Calculated properties

AlYAu2 in Fm-3m, No. 225
functional: DFT (r2SCAN)
density of states N(E) averaged over approximately E_F ± 0.2 eV: 0.400 states/eV per atom
average electron speed at the Fermi level: 8.471 10⁵ m/s
elastic modulus C11: 135.0 GPa
elastic modulus C12: 98.23 GPa
elastic modulus C44: -10.57 GPa

Ca5Mg4Al in P4/mmm, No. 123
functional: DFT (LDA)
remark: doubtful: it includes the strain energy of another functional's geometry
formation energy: -0.1 eV atom⁻¹

rhombohedral BiFeO3 in R3c, +2.25% shear strain between [1-100] and [0001]
functional: DFT-PBEsol
hole eff. mass (directional harmonic avg.): 2.857 m₀
highest spin magnetic moment among all atomic sites: 3.609 μB
E_strained − E_unstrained: 0.702 meV atom⁻¹
stress in shear: 0.807 GPa
experiment: unstrained BiFeO3 (perovskite, R3c): ordered moment 3.7 μB (for Fe, neutron diffraction)

Sc3Ga2Al3P8 in Cmm2, No. 35, +1.6% equibiaxial strain in (001)
functional: DFT (r2SCAN)
longest Al–neighbour distance in the first coordination sphere: 2.400 Å
out-of-plane strain normal to (001): -1.822 %

C2N2 in Pbca, No. 61
functional: PET-OMat-S+D3(BJ) (machine-learned potential)
V/N: 18 Å³/atom

chalcopyrite CuAlS2 in I-42d, +1% biaxial strain in the (001) plane
functional: LC-ωPBE
theoretical direct band gap: 7.897 eV
experiment: unstrained CuAlS2 (I-42d): band gap 3.46 eV

TiMnFe2Ir2Al2 in P-4m2, No. 115, P-4m2 configuration, 67% heteroatomic pairs
functional: DFT-PBEsol
density of states N(E) averaged over approximately E_F ± 0.4 eV: 0.568 states/eV per atom
spin polarisation in the vicinity of the Fermi level: 62.83 %
highest spin magnetic moment among all atomic sites: 2.891 μB
energy measured from that of the P-4m2 ordering with an unlike-pair fraction of 100%: 43.24 meV atom⁻¹

La2Sb in I4/mmm, No. 139
functional: DFT (r2SCAN)
unit cell dimension a: 4.655 Å
c lattice constant: 18.30 Å
ρ: 6.696 g/cm^3
nearest-neighbor distance averaged over all atoms: 3.327 Å
d_min(Sb–first shell): 3.345 Å
longest Sb–neighbour distance in the first coordination sphere: 3.436 Å
experiment: a = 4.626, c = 18.06 Å (powder, 298 K, X-ray diffraction), density 6.87 g/cm³ (298 K, X-ray density)

NbAu2 in P6/mmm, No. 191
functional: DFT (r2SCAN)
V/N: 17 Å³/atom
experiment: volume 16.69 Å³/atom (diffraction)

Mg2Ir2Ga3 in C2/m, No. 12
functional: PET-OMat-S (machine-learned potential)
bulk modulus K: 89 GPa

C4H7I2NS2 in Cc, No. 9, uniaxial strain ∥ [010]: +2.4%, transverse dimensions constant
functional: PET-MAD-S 1.6 (machine-learned potential)
E_strained − E_unstrained: 0.288 meV atom⁻¹
σ_uniaxial (tensile > 0): 0.240 GPa

TaW2Ti4Cr2 in C2/m, No. 12
functional: DFT-PBEsol
density of states N(E) averaged over approximately E_F ± 0.2 eV: 1.291 states/eV per atom
shear modulus (VRH average): 53.34 GPa
Young's modulus E in the Hill approximation: 146.0 GPa
isotropic Poisson ratio (VRH): 0.368
longitudinal acoustic velocity (polycrystalline average): 4.973 km s⁻¹
polycrystalline transverse sound velocity: 2.270 km s⁻¹